Calculated properties

LiCdF3 (lithium cadmium fluoride) (No. 62) by HSE06 => calculated minimum direct band gap 5.48 eV
LuCmO3 (No. 161) by HSE06 => calculated minimum direct band gap 4.83 eV
Sr3Ge4O5Se6 (No. 8) by HSE06 => calculated minimum direct band gap 3.40 eV
Li4Ca2MgSi2N6 (C2/m) by r2SCAN => calculated minimum direct band gap 3.84 eV
Sr2SiSe4 (No. 40) by HSEsol => calculated minimum direct band gap 3.41 eV, mass density 4.42 g/cm3, E_hull (compound itself excluded from the hull) -27 meV per atom
BeGeN2 (No. 6) by HSE06 => calculated minimum direct band gap 4.83 eV, mass density 4.99 g/cm3, E_hull (compound itself excluded from the hull) -151 meV per atom [measured: BeGeN2 (Pmc21): band gap 4.9 eV (powder, diffuse reflectance)]
YCuS2 (yttrium copper sulfide) (No. 62) by HSE06 => calculated minimum direct band gap 2.74 eV
Rb2TeS2 (No. 15) by HSE06 => calculated minimum direct band gap 1.97 eV
Li4AuCl5 (P2/c) by r2SCANh => calculated minimum direct band gap 3.87 eV, calculated band gap with SOC 3.52 eV, mass density 3.65 g/cm3, E_hull (compound itself excluded from the hull) 11 meV per atom
BaMgO2 (barium magnesium oxide) (No. 152) by HSE06 => calculated minimum direct band gap 4.82 eV
Lu5Cr3O12 (lutetium chromium oxide) (No. 14) by r2SCAN+U => calculated minimum direct band gap 2.96 eV
Be2CrF7 (beryllium chromium fluoride) (No. 74) by r2SCAN+U => calculated minimum direct band gap 3.33 eV
Tl2LuInTe4 (thallium lutetium indium telluride) (No. 121) by HSE06 => calculated minimum direct band gap 1.48 eV, mass density 7.27 g/cm3, E_hull (compound itself excluded from the hull) 91 meV per atom
AuPS4 (No. 2) by HSE06 => calculated minimum direct band gap 2.34 eV
Cs2KAs (F-43m) by HSE06 => calculated minimum direct band gap 1.81 eV
HgFeO2 (mercury iron oxide) (No. 14) by r2SCAN+U => calculated minimum direct band gap 0.99 eV
Hf2GeO6 (No. 88) by HSE06 => calculated minimum direct band gap 6.25 eV, calculated band gap with SOC 6.20 eV, mass density 9.12 g/cm3, E_hull (compound itself excluded from the hull) 25 meV per atom
C-type AlP3O9 (Cc) by r2SCAN+rVV10 => calculated minimum direct band gap 6.73 eV
Pb4SBr6 (No. 44) by HSE06 => calculated minimum direct band gap 2.98 eV
SrIn2Se4 (I422) by HSE06 => calculated minimum direct band gap 2.70 eV
NaZnAs (sodium zinc arsenide) (No. 194) by HSE06 => calculated minimum direct band gap 1.34 eV
potassium bromate (No. 160) by HSE06 => calculated minimum direct band gap 5.17 eV
Ba2PtOsN2 (barium platinum osmium nitride) (No. 164) by HSE06 => calculated minimum direct band gap 1.80 eV
Pb3Se2Br2 (C2/m) by HSEsol => calculated minimum direct band gap 1.57 eV, calculated band gap with SOC 1.04 eV, mass density 6.54 g/cm3, E_hull (compound itself excluded from the hull) 27 meV per atom [measured: Pb3Se2Br2 (cubic): band gap 1.48 eV, density 7.707 g/cm³ (X-ray density)]
TlAgF6 (P-1) by HSE06 => calculated minimum direct band gap 2.85 eV
Ba2Zr3F16 (P-1) by PBE0 => calculated minimum direct band gap 9.10 eV, mass density 3.25 g/cm3, E_hull (compound itself excluded from the hull) 19 meV per atom
LiFe2F6 (P42nm) by r2SCAN+U => calculated minimum direct band gap 0.98 eV
Lu3GaO6 (lutetium gallium oxide) (No. 36) by HSE06 => calculated minimum direct band gap 5.23 eV
potassium metagallate (No. 122) by HSE06 => calculated minimum direct band gap 4.82 eV
NaAgIn2S4 (sodium silver indium sulfide) (No. 10) by HSE06 => calculated minimum direct band gap 1.24 eV, mass density 4.96 g/cm3, E_hull (compound itself excluded from the hull) 44 meV per atom
Mg2ZnN2 (magnesium zinc nitride) (No. 115) by HSE06 => calculated minimum direct band gap 1.99 eV
NaLuHg2F6 (sodium lutetium mercury fluoride) (No. 63) by HSE06 => calculated minimum direct band gap 2.79 eV